Crystal; Space group; Case; Method; Remark; Result; measured
thortveitite (scandium disilicate); -; -; r2SCAN+rVV10; -; "shear modulus μ 78 GPa; elastic modulus 204 GPa"; Young's modulus 229 GPa (beta (type C), ceramic, 300 K, nanoindentation)
Sr2RhZn; P21/m; -; r²SCAN; -; E_f -0.3 eV/atom; -
rhombohedral aluminum monoselenide; No. 160; -; HSE; -; calculated energy band gap 2.4 eV; -
PbAlO(BO3); Pnma; -; HSE06 with spin-orbit coupling where it matters, over all directions; -; electron band mass 1.10 m0; -
orthorhombic CoGaAl; No. 62; -; r²SCAN; -; "ρ_calc 5.87 g/cm3; energy relative to competing phases 95 meV/atom; cohesive energy 3.98 eV/atom; DOS(EF) 0.44 per eV per atom"; -
monoclinic Gd2GeB2O8; No. 14; -; r²SCAN; the magnetic order is undecided; magnetization M 0.0 Bohr magnetons per atom; -
orthorhombic ScZr2N3 (103) surface; No. 71; -; RPBE; on (103), next to N and Zr; "RPBE energy barrier for dissociative chemisorption of H2(g) 0.77 eV; RPBE transition-state energy for H2 dissociation 0.77 eV; RPBE dissociative adsorption energy of H2 (adjacent fragments) 0.55 eV"; -
Y3Si5; Fdd2; (011) surface; r²SCAN; -; specific surface energy 1.0 J/m^2; -
monoclinic Sc2GeTe4; No. 12; -; r²SCAN; -; "ρ_calc 5.31 g/cm3; energy relative to competing phases 53 meV/atom; cohesive energy 4.00 eV/atom"; -
orthorhombic Li5Pd3 (110) surface; No. 65; -; BEEF-vdW, on RPBE's structures; -; "E_ads(H) from BEEF-vdW -0.49 eV; E_ads(S) from BEEF-vdW -2.23 eV; hydrogen adsorption energy minus sulfur adsorption energy with the BEEF-vdW functional 1.74 eV"; -
monoclinic Ca2Mg(BO3)2; No. 12; -; a hybrid's calculation of manganese's light (HSE06 ΔSCF on r2SCAN+U's structure, scaled to measurement); -; Mn²⁺ photoluminescence (PL) energy 1.81 eV; -
monoclinic ZnMnGe2O6; No. 15; -; r2SCAN+U; -; bulk elastic modulus 83 GPa; -